According to revPBE, hcp palladium has a density of states N(E) averaged over approximately EF ± 0.2 eV of 2.462 states/eV per atom and a mean Fermi speed of 2.122 10⁵ m/s.
According to PBEsol, MoAlSi [P3212] has a cell volume per atom of 14.1 Å³/atom.
According to r2SCAN, Ag4La3Sn4 [C2/m, #12] has a density of states N(E) averaged over approximately EF ± 0.4 eV of 0.258 states/eV per atom.
According to SevenNet-0 (machine-learned potential), HfTa2Si6 [C222] (remark: without LO-TO splitting) has a top zone-centre optical mode of 356 cm^-1.
According to SevenNet-0 (machine-learned potential), AlO4ScZn [R3m, #160] has a second-order elastic constant C44 of 59.65 GPa.
According to r2SCAN, GePdPtSi [Pmn2_1, #31] has a cell volume per atom of 15.6 Å³/atom.
According to PBE, the (11-20) surface of Ge2SbAuTe5 [P3m1] (8.6 Å film) has a mean NN distance of 2.728 Å, a film thickness measured between the outermost atomic centers of 8.575 Å and a shortest interatomic distance of 2.588 Å.
At the rev-vdW-DF2 level, a gold atom occupying a mercury lattice site in C2HgTl2 [P-3m1, #164] (x_Au = 14.3%) shows a density of states N(E) averaged over approximately EF ± 0.4 eV of 0.511 states/eV per atom.
According to r2SCAN, Al4P3As [Pm] has a unit cell dimension a of 6.403 Å, a lattice parameter b of 3.898 Å and a lattice parameter c of 6.748 Å.
According to PBEsol, the (100) facet of AlAs4Ga4P [Imm2, #44] (slab thickness = 8.0 Å) has a γ_surf of 0.75 J/m².
At the PBEsol level, C2HfTa [R-3m, #166] shows a density of states N(E) averaged over approximately EF ± 0.4 eV of 0.264 states/eV per atom.
At the HSE06@PBE level, a sheet of WSSe [C2/m] (2 layers) shows a valence band maximum below the vacuum level of 5.26 eV.
At the PBE level, Ca4O12S3Se [Pm, #6] shows an effective mass of electrons of 1.62 m₀.
At the PBE level, the (010) facet of Ge3PbSi2 [Imm2, #44] (slab thickness = 18.3 Å) (remark: doubtful: it includes the strain energy of another functional's geometry) shows a γ_surf of 0.92 J/m².
According to PBEsol, the (110) facet of periclase (magnesium oxide) (slab thickness = 10.5 Å) has a valence band maximum below the vacuum level of 4.75 eV. As measured, MgO (Fm-3m) has an ionisation energy of 6.7 eV (MIES).
According to HSE06@PBE, a slab model of the (0001) surface of silica (t ≈ 7 Å, outermost O atoms replaced with Se) has a CBM depth below vacuum of 3.66 eV.
According to SCAN, a neutral native zirconium interstitial in O8TiZr3 [I-42m, #121] (simulation box of 24 atoms) has a calculated widest gap in the density of states around EF of 2.419 eV and a calculated gap between the highest occupied and lowest unoccupied levels of 0.382 eV.
According to PBE, the (010) facet of magnesium orthostannate [Pbam, #55] (slab thickness = 9.8 Å) has a CBM depth below vacuum of 3.83 eV.
According to HSE06@PBE, a nanosheet of gallium telluride [R3m, #160] (2L) (remark: doubtful) has a CBM depth below vacuum of 3.78 eV.
According to PBEsol, the (100) facet of InN4Sc2Y [I4/mmm, #139] (slab thickness = 9.3 Å) has a valence band maximum below the vacuum level of 3.74 eV.
According to MS2, a neutral native lead interstitial in Al5Ba5Pb [P-6m2, #187] (simulation box of 33 atoms) has a density of states N(E) averaged over approximately EF ± 0.4 eV of 0.417 states/eV per atom.
At the PBEsol level, the (10-10) surface of 4H-SiC [P63mc] (5.4 Å film, hydrogen-capped) shows a valence band maximum below the vacuum level of 5.08 eV.
According to PBEsol, the (11-20) surface of CdPbSTe [R3m] (8.4 Å film) has a γ_surf of 0.28 J/m².
According to SCAN, a neutral missing rubidium atom in cubic rubidium magnesium fluoride (simulation box of 35 atoms) has a calculated widest gap in the density of states around EF of 7.820 eV and a calculated gap between the highest occupied and lowest unoccupied levels of 0.000 eV.
According to r2SCAN+rVV10, a nanosheet of 3R-niobium disulfide (3L) has a density of states N(E) averaged over approximately EF ± 0.2 eV of 0.907 states/eV per atom.
According to PBEsol, a neutral missing aluminum atom (site 1 of 4) in Al4Ga3InN8 [Pm, #6] (32-atom host supercell, chemical potentials taken from the elemental phases) has an E_form of 9.01 eV.
According to PET-OMat-S+D3(BJ) (machine-learned potential), Ga4In2S3Se3 [Cm, #8] has a cell volume per atom of 24.5 Å³/atom.
According to LDA, B27 titanium monosilicide has a unit cell dimension a of 6.399 Å, a lattice parameter b of 3.586 Å, a lattice parameter c of 4.921 Å, a volumetric mass density of 4.467 g/cm3, a mean NN distance of 2.446 Å and a shortest interatomic distance of 2.371 Å. Measurements on TiSi (Pnma) find a = 6.55, b = 3.64, c = 4.99 Å (published cell of synthetic TiSi, on the paper's own axes) and a density of 4.21 g/cm³ (X-ray).
At the PET-OMAD-S (machine-learned potential) level, the (10-10) facet of Mg2Sc [P6_3/mmc, #194] (slab thickness = 11.1 Å) shows a γ_surf of 0.85 J/m².
According to r2SCAN, the (11-20) facet of GeSSeSn [R3m, #160] (slab thickness = 4.0 Å) has a CBM depth below vacuum of 3.67 eV.
At the PBE level, the (100) surface of Si3C2Ge [Imm2] (8.1 Å film) shows a mean NN distance of 1.965 Å, a film thickness measured between the outermost atomic centers of 8.023 Å and a shortest interatomic distance of 1.812 Å.
According to PBE, BaGaLaO4 [I4mm, #107] has a cell volume per atom of 14.6 Å³/atom. Experiment gives BaGaLaO4 (P212121) a volume of 15.42 Å³/atom (diffraction).